formula & space group & system & functional & remark & result & expt. \\
\hline
FeTaSe2Te2 & P-6m2 & - & rVV10 & - & density 7.589 g/cm³; mean distance to the nearest neighbour 2.637 Å; lattice constant a 3.544 Å; lattice constant c 13.08 Å; mean distance from the Fe site to its 6 nearest neighbours 2.629 Å & - \\
Al1 As2 Fe1 O6 & R3m & - & GGA-PBE & - & net magnetic moment 0.50 μB per atom & - \\
Hf1 Pt1 Si1 & Pnma & - & PET-OMat-S+D3(BJ) (machine-learned potential) & without LO-TO splitting & highest zone-center phonon frequency 401 cm⁻¹ & - \\
Hf4Zr2CN5 & Cm & - & GGA-PBEsol & - & volume 11.7 Å³ per atom & - \\
Mg5ZnO6 & Cmmm & at 5 GPa & HSE06@PBE & - & calculated band gap 4.99 eV & - \\
Cd3TeS2 & Cmc21 & +2.4% uniaxial strain along [100] & DFT-LDA & - & calculated smallest direct gap 0.757 eV & - \\
C1 Si3 & P3m1 & - & PET-OMAD-S (machine-learned potential) & - & volume 14.5 Å³ per atom & - \\
Mo1 Re1 S4 & Cm & (100)-plane biaxial strain: +0.5% & PBE+D3(BJ) & - & lattice constant a 12.11 Å; lattice constant b 3.134 Å; lattice constant c 5.488 Å; density 6.621 g/cm³; mean distance to the nearest neighbour 2.387 Å; shortest distance from Mo to its first shell of neighbours 2.399 Å & - \\
Ti3Ta3Al2C4 & P-3m1 & - & PET-OMat-S (machine-learned potential) & - & volume 13.2 Å³ per atom & - \\
Hg4 S1 Se3 & Cm & lattice fixed to that of Cd$_{4}$SSe$_{3}$ & GGA-PBEsol & - & calculated band gap 0.00 eV & - \\
O5 V1 W1 & Pmn2$_{1}$ & - & GGA-PBE & - & volume 13.2 Å³ per atom & - \\
Br1 Cl2 Cs1 Pb1 & P4/mmm & -3% strain along the [100] axis, no transverse cell relaxation & GW (G0W0 from PBE) & - & calculated band gap 2.44 eV & unstrained Br1 Cl2 Cs1 Pb1 (alloy, Pnma): band gap 2.88 eV \\
beta-brass (CuZn) & Pm-3m & - & GGA-PBE & - & density of states within about 0.2 eV of the Fermi level 0.240 states/eV per atom; mean Fermi velocity 13.81 10⁵ m/s & - \\
Pt1 Se3 Te1 Zn3 & P4/mmm & - & RPBE & doubtful & density of states within about 0.2 eV of the Fermi level 0.245 states/eV per atom & - \\
Ag6 In1 Sn1 & P4/mmm & - & PET-OMat-S (machine-learned potential) & - & volume 19.2 Å³ per atom & - \\
YAlO3 & R-3c & -3.6% uniaxial strain along [0001] & GGA-PBEsol & - & volume 9.8 Å³ per atom & unstrained YAlO3 (P63/mmc): volume 12.34 Å³/atom (diffraction) \\